Formula & Symmetry & System & experiment & Theory & Result \\
\hline
Sr4CdSi7 & P-6m2 & - & - & DFT (r2SCAN) & V/N 23.8 Å³ per atom \\
Cu2Ge2AsP3 & Pmn21 & - & - & DFT (r2SCAN) & RMS Fermi velocity vF,rms 5.28 10⁵ m/s; Drude plasma frequency for E ∥ a 4.45 eV; plasma frequency ωp along b 3.23 eV; c-axis plasma energy ħω_p 3.26 eV \\
Gd2S3-type Y2O3 & Pnma & - & Y2O3 (Ia-3): band gap = 5.6 eV (approximate) & hybrid DFT (HSE06) & computed smallest direct band-gap energy Eg,dir 4.27 eV \\
TaBi7H2 & C2/m & - & - & DFT-PBEsol & magnetization M 0.00 μB/atom \\
orthorhombic LaScO3 & Pnma & temperature: 300 & - & hybrid DFT (HSE06) & HSE06 BTE lattice thermal conductivity κL in the best-conducting direction at 300 K 5.66 W/(m·K); isotropic average of κl at 300 K in the absence of isotopic disorder (HSE06 Boltzmann transport calculation) 5.19 W/(m·K); fraction of the scattering of heat-carrying phonons arising from four-phonon (4ph) processes in an HSE06 Boltzmann transport calculation at 300 K 8.0 %; HSE06 BTE mean free path Λ50 at 50% thermal conductivity accumulation at 300 K 78.8 nm; lattice thermal conductivity along the a axis at 300 K from the Boltzmann transport equation with HSE06 4.61 W/(m·K); lattice thermal conductivity κb at 300 K from HSE06 BTE calculations 5.28 W/(m·K) \\
Na2YScSe4 & R-3m & - & - & hybrid DFT (HSE06) & computed smallest direct band-gap energy Eg,dir 3.11 eV \\
AuHg2 & I4/mcm & - & - & DFT (r2SCAN) & density 14.73 g cm⁻³; formation energy ΔEcp relative to the most competing phases 22 meV per atom; cohesive energy Ec 1.44 eV per atom; D(EF) 0.27 per eV per atom \\
brownmillerite-type Sr2Fe2O5 & Ima2 & - & Sr2Fe2O5 (Ima2): band gap = 2.0 eV (film, optical transmission edge) & hybrid DFT (HSE06) & computed energy band gap 3.26 eV \\